Computed values

| formula | space group | case | observed | method | remark | result |
|---|---|---|---|---|---|---|
| tetragonal copper zinc tin sulfide | #82 | - | - | DFT-PBEsol | - | calculated largest E_g near the Fermi energy 0.217 eV; calculated ε(lowest unoccupied) − ε(highest occupied) 0.131 eV |
| rhombohedral Ga2PAs | #160 | - | GaP0.5As0.5 (alloy, F-43m): band gap 2.05 eV | HSE06@PBE | - | calculated largest E_g near the Fermi energy 1.845 eV; calculated ε(lowest unoccupied) − ε(highest occupied) 1.845 eV |
| cubic potassium hexahydridoplatinate | #225 | neutral vacant potassium site, 36-site supercell | - | AM05 | - | calculated largest E_g near the Fermi energy 3.852 eV; calculated ε(lowest unoccupied) − ε(highest occupied) 0.000 eV |
| rhombohedral Zr3Si3N8 | #146 | sulfur-for-nitrogen substitution (next to 3 Zr), doped with 12.5% sulfur | - | DFT-PBEsol | - | calculated largest E_g near the Fermi energy 1.421 eV; calculated ε(lowest unoccupied) − ε(highest occupied) 0.000 eV |
| monoclinic strontium titanium oxide | #6 | - | SrTiO3 (perovskite): band gap 3.2 eV (n-type anode, band-gap light photon energy) | DFT-r2SCAN | - | calculated largest E_g near the Fermi energy 2.309 eV; calculated ε(lowest unoccupied) − ε(highest occupied) 2.309 eV |
| Al8Se7S | Pm | I substituting for Se (site 5 of 7), 1 in 14 | - | DFT-HSE06 | doubtful: the moment doesn't fit the electron count, so bands are partly filled on this k-mesh | calculated largest E_g near the Fermi energy 0.931 eV; calculated ε(lowest unoccupied) − ε(highest occupied) 0.000 eV; net spin magnetic moment per cell 0.500 Bohr magnetons; largest on-site spin moment 0.025 Bohr magnetons |
| rhombohedral PbSnSTe | #160 | neutral vacant tellurium site, 28-site supercell | - | mBJ | - | calculated largest E_g near the Fermi energy 0.779 eV; calculated ε(lowest unoccupied) − ε(highest occupied) 0.000 eV |
| MgZnO2 | Amm2 | Cl substituting for O (next to 2 Mg and 3 Zn), under -0.5% of biaxial strain in the (10-10) plane, 1 in 16 | Mg0.5Zn0.5O (alloy): band gap 4.5 eV (film) | DFT-PBEsol | - | calculated largest E_g near the Fermi energy 1.068 eV; calculated ε(lowest unoccupied) − ε(highest occupied) 0.000 eV |
| orthorhombic sodium hydroxide | #57 | neutral vacant hydrogen site, 24-site supercell | - | PBE0@PBE | doubtful | calculated largest E_g near the Fermi energy 3.119 eV |
| orthorhombic In3P2As | #25 | - | - | DFT-HSE06 | - | calculated largest E_g near the Fermi energy 1.027 eV; calculated ε(lowest unoccupied) − ε(highest occupied) 1.027 eV |
| monoclinic GeSi9 | #8 | neutral germanium-on-silicon antisite (site 2 of 9), 30-site supercell | - | DFT-PBEsol | - | calculated largest E_g near the Fermi energy 0.404 eV; calculated ε(lowest unoccupied) − ε(highest occupied) 0.404 eV |
| NaCl-type strontium selenide | - | neutral native selenium interstitial, 32-site supercell | undoped SrSe (NaCl type, Fm-3m): optical gap 3.73 eV (300 K, absorption edge) | PBE0 | - | calculated largest E_g near the Fermi energy 3.514 eV; calculated ε(lowest unoccupied) − ε(highest occupied) 3.514 eV |
| cubic Al3GaAs4 | #215 | indium-for-gallium substitution, on 1 of 4 sublattice sites | undoped Ga0.25Al0.75As (alloy, F-43m): band gap 2.0 eV (300 K, indirect, Schottky barrier photoresponse) | HSE06@PBE | - | calculated largest E_g near the Fermi energy 1.903 eV; calculated ε(lowest unoccupied) − ε(highest occupied) 1.903 eV |
| orthorhombic GeSiO4 | #20 | antimony-for-silicon substitution, on 1 of 4 sublattice sites | - | HSE06@PBE | - | calculated largest E_g near the Fermi energy 2.307 eV; calculated ε(lowest unoccupied) − ε(highest occupied) 1.684 eV; net spin magnetic moment per cell 1 Bohr magnetons; largest on-site spin moment 0.181 Bohr magnetons |
| tetragonal Ba2F2BrCl | #99 | oxygen-for-chlorine substitution, on 1 of 4 sublattice sites | - | DFT-r2SCAN | - | calculated largest E_g near the Fermi energy 2.724 eV; calculated ε(lowest unoccupied) − ε(highest occupied) 2.247 eV |
| rhombohedral PbCdSTe | #160 | arsenic-for-sulfur substitution, doped with 14.3% arsenic | - | DFT-r2SCAN | - | calculated largest E_g near the Fermi energy 0.286 eV; calculated ε(lowest unoccupied) − ε(highest occupied) 0.000 eV |
| cubic Na3CaYSe4 | #215 | neutral calcium-on-sodium antisite, 36-site supercell | - | DFT-r2SCAN | - | calculated largest E_g near the Fermi energy 3.051 eV; calculated ε(lowest unoccupied) − ε(highest occupied) 0.000 eV |
| Mo2Se3Te | P3m1 | Ta substituting for Mo (next to 6 Se), 12.5% Ta | Mo2Se3Te (alloy, P63/mmc): optical gap 1.42 eV (1 layer, photoluminescence peak) | DFT-r2SCAN | - | calculated largest E_g near the Fermi energy 0.606 eV; calculated ε(lowest unoccupied) − ε(highest occupied) 0.000 eV |
| spinel cadmium gallate | - | - | band gap 3.5 eV (powder, diffuse reflectance) | PW91 | - | calculated largest E_g near the Fermi energy 1.598 eV; calculated ε(lowest unoccupied) − ε(highest occupied) 1.598 eV |
| hexagonal bismuth telluride chloride | #186 | +1.6% biaxial strain in the (0001) plane, indexed on the ordered cell | BiTeCl (P63mc): band gap 0.77 eV (an absorption edge that doping may raise slightly, at 5 K, by infrared transmission, on thin flakes) | DFT-HSE06 | - | calculated largest E_g near the Fermi energy 1.588 eV; calculated ε(lowest unoccupied) − ε(highest occupied) 1.588 eV |
| tetragonal Sr8H8Br7Cl | #99 | distant pair | - | HSE06@PBE | - | calculated largest E_g near the Fermi energy 4.847 eV; calculated ε(lowest unoccupied) − ε(highest occupied) 4.847 eV |
| In2SeS | - | antimony-for-selenium substitution in a sheet, doped with 11.1% antimony | - | HSEsol | - | calculated largest E_g near the Fermi energy 1.284 eV; net spin magnetic moment per cell 1 Bohr magnetons; largest on-site spin moment 0.260 Bohr magnetons |
| trigonal GaAlSeS | #156 | - | - | DFT-HSE06 | - | calculated largest E_g near the Fermi energy 1.964 eV; calculated ε(lowest unoccupied) − ε(highest occupied) 1.964 eV |
| Ge3Si3N8 | R-3m | In substituting for Ge (6-fold site), 1 in 6 | - | AM05 | - | calculated largest E_g near the Fermi energy 1.947 eV; calculated ε(lowest unoccupied) − ε(highest occupied) 0.000 eV |